We ran G₀W₀@HSE06 on Ruddlesden-Popper Sr2TiO4 [I4/mmm] (on the r2SCAN structure) and found that its calculated band gap is 4.2 eV. In experiments on Sr2TiO4 (I4/mmm), the band gap is 3.33 eV (Ruddlesden-Popper n=1 layered perovskite, tetragonal, powder, UV-Vis diffuse reflectance).

We ran DFT-HSE06 on K₃Fe₂Br₈ [P1̄] and found that its calculated band gap is 0.9 eV.

We ran evGW0 on β-AgI [P63mc] (on the r2SCAN+rVV10 structure) and found that its calculated band gap is 3.4 eV. Measurements on AgI (P63mc) find a band gap of 2.8 eV.

When BaCuTeF [P4/nmm] (on the r2SCAN structure) is calculated with G₀W₀@r2SCAN, plus r2SCAN's shift by spin-orbit coupling, the calculated band gap is 2.1 eV. Measurements on it find a band gap of 2.3 eV (298 K, bulk sample).